Task: estimate the r2SCAN result for tetragonal zircon BiVO<sub>4</sub>.
Answer: calculated electronic band gap 2.85 eV

Task: estimate the TPSSh result for Sr4PbS5 in I4/m.
Answer: calculated electronic band gap 3.00 eV

Task: estimate the HSE06 result for NaLiGeTeO<sub>6</sub> in R3 ((0001)-plane biaxial strain: +2%, cell clamped out of plane).
Answer: calculated electronic band gap 4.74 eV

Task: estimate the M06-SX result for NaSeO<sub>2</sub>F in P2<sub>1</sub>/m.
Answer: calculated electronic band gap 5.73 eV

Task: estimate the PBEsol result for NiPtBi2O8 in P2/m.
Answer: calculated electronic band gap 0.00 eV

Task: estimate the r2SCAN result for Ti<sub>5</sub>Co<sub>2</sub> in C2/c (P = 15 GPa).
Answer: calculated electronic band gap 0.00 eV

Q: What does LDA give for Ir<sub>4</sub>CuPd<sub>3</sub> in Fmm2?
A: The calculated electronic band gap is 0.00 eV.

Q: What does B1WC give for GeSb<sub>6</sub>S<sub>10</sub> in R-3m (P = 1 GPa)?
A: The calculated electronic band gap is 0.80 eV.

Task: estimate the HSE06 result for YBiC<sub>3</sub>N<sub>6</sub> in Cm.
Answer: calculated electronic band gap 2.75 eV

Task: estimate the PBEsol0 result for Sr2SnO4 in P42/ncm (-0.5% uniaxial strain along [001]).
Answer: calculated electronic band gap 5.27 eV
When unstrained Sr2SnO4 (Cmce) is measured, the optical gap is 4.6 eV (roughly, at an unstated temperature, by optical absorption).

Task: estimate the LDA result for Rb<sub>2</sub>Na<sub>2</sub>Li<sub>2</sub>SbP in Pm.
Answer: calculated electronic band gap 0.54 eV

Task: estimate the GFN1-xTB (tight binding) result for SiGe<sub>9</sub> in I-4m2.
Answer: calculated electronic band gap 0.00 eV